First-principles data

r2SCAN meta-GGA gives B3N2P (Imm2) (-0.5% biaxial strain in the (100) plane) a lattice constant a of 2.792 Å, a lattice constant b of 8.380 Å, a lattice constant c of 3.928 Å, a density of 3.304 g/cm³, a mean distance to the nearest neighbour of 1.637 Å and a shortest distance from B to its first shell of neighbours of 1.588 Å. DFT (PBEsol) gives YScAlN3 (P3m1) (+2% uniaxial strain along [0001]) a lattice constant a of 3.169 Å, a lattice constant c of 7.858 Å, a density of 4.930 g/cm³, a mean distance to the nearest neighbour of 2.219 Å, a shortest distance from N to its first shell of neighbours of 2.148 Å and a longest distance from N to its first shell of neighbours of 2.353 Å. HSE06 hybrid DFT predicts that Tl2Fr2I3Br (#6) (-1% [001] uniaxial strain) has a lattice constant a of 9.123 Å, a lattice constant b of 5.252 Å, a lattice constant c of 9.047 Å, a density of 5.340 g/cm³, a mean distance to the nearest neighbour of 3.585 Å and a shortest distance from Tl to its first shell of neighbours of 3.491 Å. r2SCAN meta-GGA gives Cd3Ir2Ag (P4/mmm) a lattice constant a of 3.270 Å, a lattice constant c of 9.612 Å, a density of 13.40 g/cm³, a mean distance to the nearest neighbour of 2.789 Å and a mean distance from Cd to its 14 nearest neighbours of 3.000 Å. DFT (PBEsol) gives LaYGa2Al2 (P-3m1) a lattice constant a of 4.293 Å, a lattice constant c of 8.346 Å, a density of 5.251 g/cm³ and a mean distance to the nearest neighbour of 2.728 Å. r2SCAN meta-GGA predicts that Y2Pt2Cu (Immm) has a lattice constant a of 4.258 Å, a lattice constant b of 5.708 Å, a lattice constant c of 8.259 Å, a density of 10.45 g/cm³ and a mean distance to the nearest neighbour of 2.714 Å. rVV10 predicts that GaSeH (#1) has a lattice constant a of 3.838 Å, a lattice constant b of 3.840 Å, a lattice constant c of 10.16 Å, a density of 3.834 g/cm³ and a mean distance to the nearest neighbour of 1.911 Å. HSE06 hybrid DFT gives HgLaNaBr6 (#149) (under 1 GPa) a lattice constant a of 7.204 Å, a lattice constant c of 6.556 Å, a density of 4.744 g/cm³, a mean distance to the nearest neighbour of 2.849 Å and a mean distance from the Na site to its 6 nearest neighbours of 2.978 Å. r2SCAN meta-GGA predicts that fct PtCo has a lattice constant a of 2.675 Å, a lattice constant c of 3.731 Å, a density of 15.80 g/cm³, a mean distance to the nearest neighbour of 2.657 Å and a mean distance from Pt to its 12 nearest neighbours of 2.663 Å. Experimentally, it has a = 2.691, c = 3.684 Å (diffraction). Experimentally, PtCo (phase not stated) has a density of 15.7 g/cm³ (X-ray density). r2SCAN meta-GGA predicts that CsYO2 (P63/mmc) has a lattice constant a of 3.537 Å, a lattice constant c of 13.67 Å, a density of 5.691 g/cm³ and a mean distance to the nearest neighbour of 2.516 Å. HSE06 hybrid DFT gives InAl4P3As2 (Imm2) (-3.6% biaxial strain in the (001) plane) a lattice constant a of 3.844 Å, a lattice constant b of 19.21 Å, a lattice constant c of 5.837 Å, a density of 3.588 g/cm³, a mean distance to the nearest neighbour of 2.372 Å and a shortest distance from Al to its first shell of neighbours of 2.334 Å. r2SCAN meta-GGA gives CoRu3 (P4/mmm) a lattice constant a of 2.627 Å, a lattice constant c of 7.369 Å, a density of 11.82 g/cm³, a mean distance to the nearest neighbour of 2.580 Å and a mean distance from Ru to its 12 nearest neighbours of 2.632 Å. r2SCAN+rVV10 gives GeSbTe3 (R3m) a lattice constant a of 4.093 Å, a lattice constant c of 31.26 Å, a density of 6.339 g/cm³, a mean distance to the nearest neighbour of 2.923 Å, a shortest distance from Te to its first shell of neighbours of 2.794 Å and a longest distance from Te to its first shell of neighbours of 3.122 Å. r2SCAN+rVV10 gives Pt2TiSe4Te2 (#164) a lattice constant a of 3.792 Å, a lattice constant c of 16.69 Å, a density of 8.060 g/cm³ and a mean distance to the nearest neighbour of 2.587 Å. r2SCAN meta-GGA predicts that PbSnGe4 (#44) has a lattice constant a of 4.208 Å, a lattice constant b of 12.85 Å, a lattice constant c of 6.106 Å, a density of 6.199 g/cm³, a mean distance to the nearest neighbour of 2.548 Å and a shortest distance from Sn to its first shell of neighbours of 2.656 Å. DFT (PBEsol) gives FeGe (#221) a lattice constant a of 2.854 Å, a density of 9.179 g/cm³, a mean distance to the nearest neighbour of 2.471 Å and a mean distance from Ge to its 8 nearest neighbours of 2.471 Å. r2SCAN meta-GGA gives HgCd2Mg2Se5 (#44) a lattice constant a of 4.305 Å, a lattice constant b of 21.49 Å, a lattice constant c of 6.032 Å, a density of 5.171 g/cm³ and a mean distance to the nearest neighbour of 2.600 Å. r2SCAN meta-GGA gives SnPbSSe (#160) a lattice constant a of 4.236 Å, a lattice constant c of 41.90 Å, a density of 6.686 g/cm³, a mean distance to the nearest neighbour of 2.923 Å, a shortest distance from Pb to its first shell of neighbours of 2.909 Å and a longest distance from Pb to its first shell of neighbours of 3.096 Å. r2SCAN meta-GGA gives MgS (P42/mnm) a lattice constant a of 6.809 Å, a lattice constant c of 4.059 Å, a density of 1.989 g/cm³, a mean distance to the nearest neighbour of 2.427 Å, a shortest distance from S to its first shell of neighbours of 2.427 Å and a longest distance from S to its first shell of neighbours of 2.466 Å. In experiments on MgS (Fm-3m), the density is 2.68 g/cm³ (pycnometry). r2SCAN meta-GGA predicts that Al3InN4 (#38) (+3% (001) biaxial strain) has a lattice constant a of 3.288 Å, a lattice constant b of 6.613 Å, a lattice constant c of 8.750 Å, a density of 4.395 g/cm³, a mean distance to the nearest neighbour of 1.932 Å and a shortest distance from N to its first shell of neighbours of 1.870 Å. HSE06 hybrid DFT gives InAl2B2N5 (Imm2) a lattice constant a of 2.906 Å, a lattice constant b of 14.38 Å, a lattice constant c of 4.366 Å, a density of 4.742 g/cm³, a mean distance to the nearest neighbour of 1.712 Å and a shortest distance from N to its first shell of neighbours of 1.569 Å. r2SCAN meta-GGA gives Zn2HfO4 (C2/m) a lattice constant a of 11.00 Å, a lattice constant b of 3.239 Å, a lattice constant c of 5.218 Å, a density of 6.996 g/cm³, a mean distance to the nearest neighbour of 1.944 Å and a β of the conventional cell of 107.6 °. r2SCAN meta-GGA predicts that CoNiAl5 (Cm) has a lattice constant a of 8.710 Å, a lattice constant b of 2.760 Å, a lattice constant c of 7.901 Å, a density of 4.421 g/cm³, a mean distance to the nearest neighbour of 2.502 Å and a β of the conventional cell of 92.67 °. DFT (PBEsol) predicts that SnRh3CaGe (#187) has a lattice constant a of 5.699 Å, a lattice constant c of 3.869 Å, a density of 8.241 g/cm³ and a mean distance to the nearest neighbour of 2.643 Å.